Computed values

Task: estimate the CHGNet 0.3.0 (machine-learned potential) result for CoAgAl [P3m1].
Answer: volume per atom 14.6 Å3/atom

Task: estimate the DFT-PBEsol result for GeSnO$_{3}$ [Pm$\bar{3}$m].
Answer: volume per atom 12.9 Å3/atom

Task: estimate the PET-MAD-S 1.6 (machine-learned potential) result for InGaAlP3 [Cm] (+0.5% uniaxial strain along [010]).
Answer: volume per atom 22.1 Å3/atom

Q: What does MACE-MPA-0 (machine-learned potential) give for Sr$_{4}$AgCuO$_{8}$ [C2/m]?
A: The volume per atom is 14.3 Å3/atom.

Q: What does DFT-PBEsol give for CuAu-ordered InGaSb2 [P-4m2]?
A: The volume per atom is 31.6 Å3/atom.

Q: What does DFT-PBE give for cuprite Cu$_{2}$O (+3% uniaxial strain along [111])?
A: The volume per atom is 13.3 Å3/atom.
When unstrained Cu2O (Pn-3m) is measured, the volume is 12.96 Å³/atom (diffraction).

Q: What does PET-MAD-S 1.6 (machine-learned potential) give for TaVN [P4/nmm]?
A: The volume per atom is 11.5 Å3/atom.

Q: What does DFT (r2SCAN) give for Ti$_{2}$AlN$_{3}$ [P$\bar{3}$m1] (at 8 GPa)?
A: The volume per atom is 8.9 Å3/atom.

Task: estimate the MACE-MPA-0 (machine-learned potential) result for HfTi3Si4 [P21/m] (-2.25% uniaxial strain along [100]).
Answer: volume per atom 15.2 Å3/atom

Q: What does DFT-PBE give for wurtzite CdO (-1% biaxial strain in the (11-20) plane)?
A: The volume per atom is 17.0 Å3/atom.
In the lab, unstrained CdO (Fm-3m) shows a volume of 12.95 Å³/atom (diffraction).

Q: What does DFT-PBE give for AlVC$_{2}$ [R3m]?
A: The volume per atom is 11.9 Å3/atom.

Q: What does rev-vdW-DF2 give for B2NSb [P-6m2]?
A: The volume per atom is 15.4 Å3/atom.

Q: What does DFT (LDA) give for GaAlSb2 [R3m]?
A: The volume per atom is 28.1 Å3/atom.

Q: What does PBE+U give for CaFeF$_{4}$ [I4/mcm]?
A: The volume per atom is 13.4 Å3/atom.

Task: estimate the DFT (r2SCAN) result for TiMoN$_{2}$ [R$\bar{3}$m] (at 6 GPa).
Answer: volume per atom 9.6 Å3/atom

Task: estimate the DFT-PBEsol result for WRu [P$\bar{6}$m2].
Answer: volume per atom 14.5 Å3/atom

Q: What does PBE+D3(BJ) give for 2H-WSSe [P63mc] (-2% biaxial strain in the (0001) plane)?
A: The volume per atom is 17.9 Å3/atom.

Q: What does MACE-MPA-0 (machine-learned potential) give for GeScSbS$_{4}$ [I$\bar{4}$m2]?
A: The volume per atom is 22.3 Å3/atom.

Q: What does DFT (LDA) give for SnGeN$_{2}$ [R3m] (remark: doubtful: it relaxed to a cell whose proportions differ from the given one's by over 8%)?
A: The volume per atom is 15.6 Å3/atom.

Task: estimate the MACE-MPA-0+D3(BJ) (machine-learned potential) result for GaB$_{3}$N$_{3}$P [Pmm2].
Answer: volume per atom 12.0 Å3/atom

Q: What does DFT-PBEsol give for La$_{2}$Sb [I4/mmm] (-0.8% biaxial strain in the (001) plane)?
A: The volume per atom is 31.0 Å3/atom.
Experimentally, unstrained La2Sb (I4/mmm) has a volume of 32.32 Å³/atom (diffraction).

Q: What does DFT-PBE give for Ta$_{2}$O$_{5}$ [Cmmm] (+3% uniaxial strain along [100])?
A: The volume per atom is 14.3 Å3/atom.
Experiment gives unstrained Ta2O5 (Pmmm) a volume of 12.73 Å³/atom (diffraction).

Q: What does DFT-PBEsol give for CdZn4Te5 [I-4m2]?
A: The volume per atom is 29.1 Å3/atom.

Task: estimate the PET-OMat-S (machine-learned potential) result for Lu$_{2}$CoAl$_{8}$ [P4/mmm].
Answer: volume per atom 17.5 Å3/atom

Q: What does SevenNet-l3i5 (machine-learned potential) give for TiNbGe$_{2}$ [R$\bar{3}$m]?
A: The volume per atom is 17.7 Å3/atom.

Q: What does PBEsol+D3 give for MgZn3O4 [P3m1] (-1% biaxial strain in the (0001) plane)?
A: The volume per atom is 11.6 Å3/atom.

Q: What does DFT (LDA) give for tetragonal PbTiO3 [P4mm]?
A: The volume per atom is 12.0 Å3/atom.
Experimentally, PbTiO3 (P4mm) has a volume of 12.68 Å³/atom (298 K, diffraction).

Task: estimate the DFT-PBE result for ZrSi2 [I4/mmm].
Answer: volume per atom 16.5 Å3/atom
Experiment gives ZrSi2 (Cmcm) a volume of 16.71 Å³/atom (diffraction).

Q: What does DFT-PBE give for high tridymite (SiO$_{2}$) (-1.6% biaxial strain in the (10-10) plane)?
A: The volume per atom is 17.3 Å3/atom.
Measurements on unstrained SiO2 (P63/mmc) find a volume of 15.23 Å³/atom (diffraction).

Task: estimate the vdW-DF-cx result for cubic GeSe.
Answer: volume per atom 22.8 Å3/atom
When GeSe (Pnma) is measured, the volume is 22.57 Å³/atom (diffraction).

Q: What does PBE+D3(BJ) give for VSnS$_{2}$Se$_{2}$ [P3m1] (+1% biaxial strain in the (0001) plane)?
A: The volume per atom is 21.6 Å3/atom.

Task: estimate the DFT-PBEsol result for GaAlS$_{3}$ [Cc].
Answer: volume per atom 21.3 Å3/atom